| Compound | Space group | Theory | Remark | Theoretical band gap Eg [eV] | experiment |
|---|---|---|---|---|---|
| KDyTe2 | R-3m | HSE06+D3 | 4f levels left out | 1.8 | - |
| PtSnS | P2₁3, No. 198 | hybrid DFT (HSE06) | - | 1.1 | - |
| Sr₁₅Sc₃₂SnO₆₄ | Fmm2, No. 42 | hybrid DFT (HSE06) | - | 3.1 | - |
| MgTeO4 | P2/c | DD-r2SCANH with spin-orbit coupling | - | 5.3 | - |
| minium (Pb₃O₄) | - | hybrid DFT (HSE06) | - | 2.1 | band gap 2.1 eV (diffuse reflectance spectroscopy) |
| AgC6F5 | Cmcm | hybrid DFT (HSE06) | - | 4.0 | - |
| Mg3N2 | Ia-3 | GW (G0W0 from r2SCAN) | - | 3.3 | band gap 2.8 eV |
| TlMgF3 | P63/mmc | hybrid DFT (HSE06) | - | 5.8 | - |
| Zn₈Ti₇OsN₁₆ | P1, No. 1 | r2SCANh | - | 1.5 | - |
| SbTe₂ | C2/m, No. 12 | hybrid DFT (HSE06) | - | 0.4 | - |
| Sc₁₀Bi₃Te₃ | P6̄2m, No. 189 | r2SCAN+rVV10 | - | 0.0 | - |
| Ag4HgGe2S7 | Cc | DD-r2SCANH with spin-orbit coupling | - | 1.8 | - |
| DyMg₂Ru | Pnma, No. 62 | DFT (r2SCAN) | 4f levels left out | 0.0 | - |
| Y₈InAl₇O₂₄ | P1̄, No. 2 | r2SCAN0 | - | 8.6 | - |
| Mg₁₄CdZnO₁₆ | P4/mmm, No. 123 | r2SCANh | - | 4.5 | - |
| rhombohedral PbZrO₃ | R3m, No. 160 | hybrid DFT (HSE06) | - | 4.2 | - |
| BaNi₄O₈ | R3̄m, No. 166 | r2SCAN+U+rVV10 | - | 0.4 | - |
| Pb₁₁CuSn₄Te₁₆ | P1, No. 1 | HSEsol | - | 0.0 | - |
| Mg₂Si₅N₈ | P2₁, No. 4 | DFT (r2SCAN) | - | 3.1 | - |
| ZnGa₂SiSb₄ | I4̄2m, No. 121 | hybrid DFT (HSE06) | - | 1.0 | - |
| OsVTe3 | P21/m | hybrid DFT (HSE06) | - | 0.0 | - |
| Ca₆ZrS₈ | Fm3̄m, No. 225 | DFT (r2SCAN) | - | 2.5 | - |
| wurtz-stannite Cu₂CdSiS₄ | - | HSE06+D3 | - | 2.5 | band gap 2.45 eV (orthorhombic) |
| Pb₇Sn₈NbTe₁₆ | Cm, No. 8 | hybrid DFT (HSE06) | - | 0.0 | - |